Q: What does r2SCAN meta-GGA give for LiSrIrH6 (F-43m, no. 216)?
A: The calculated minimum direct band gap with spin-orbit coupling is 3.52 eV.

Q: What does r²SCAN+rVV10 give for KTlIn2I8 (I-4m2)?
A: The calculated minimum direct band gap with spin-orbit coupling is 2.30 eV.

Q: What does r2SCAN meta-GGA give for InRhTeO6 (P-31c, no. 163)?
A: The calculated minimum direct band gap with spin-orbit coupling is 1.36 eV.

Task: estimate the r²SCAN+rVV10 result for Cs2PtI2Br4 (I4/mmm).
Answer: calculated minimum direct band gap with spin-orbit coupling 0.92 eV

Q: What does r²SCAN+rVV10 give for SrN2I2 (C2/m, no. 12)?
A: The calculated minimum direct band gap with spin-orbit coupling is 4.75 eV.

Task: estimate the r2SCAN meta-GGA result for BaBiMgF7 (P21/c, no. 14).
Answer: calculated minimum direct band gap with spin-orbit coupling 4.98 eV

Task: estimate the r²SCAN+rVV10 result for C8H8O4W (Aea2, no. 41).
Answer: calculated minimum direct band gap with spin-orbit coupling 3.32 eV

Q: What does r²SCAN+rVV10 give for Cs4TlI5 (I4)?
A: The calculated minimum direct band gap with spin-orbit coupling is 3.40 eV.

Task: estimate the r²SCAN+rVV10 result for Na3Sn2Cl7 (Cmc21, no. 36).
Answer: calculated minimum direct band gap with spin-orbit coupling 2.89 eV

Task: estimate the r²SCAN+rVV10 result for Tl4OIBr (P21/m).
Answer: calculated minimum direct band gap with spin-orbit coupling 2.13 eV

Task: estimate the r²SCAN+rVV10 result for CsHgPaCl6 (P-31c, no. 163).
Answer: calculated minimum direct band gap with spin-orbit coupling 0.96 eV

Q: What does r²SCAN+rVV10 give for Ba2HfZrSe6 (Fm-3m)?
A: The calculated minimum direct band gap with spin-orbit coupling is 0.34 eV.

Task: estimate the r²SCAN+rVV10 result for Tl2Bi8S13 (C2/m).
Answer: calculated minimum direct band gap with spin-orbit coupling 0.71 eV

Q: What does r²SCAN+rVV10 give for BaPbHgO2Br2 (Cm)?
A: The calculated minimum direct band gap with spin-orbit coupling is 2.95 eV.

Q: What does r2SCAN meta-GGA give for CeTh4O10 (R-3m, no. 166)?
A: The calculated minimum direct band gap with spin-orbit coupling is 2.13 eV.

In the lab, Sr2InSbO6 (P21/c) shows a band gap of 4.2 eV (powder, diffuse reflectance).
Q: What does r2SCAN meta-GGA give for Sr2InSbO6 (C2/m)?
A: The calculated minimum direct band gap with spin-orbit coupling is 2.63 eV.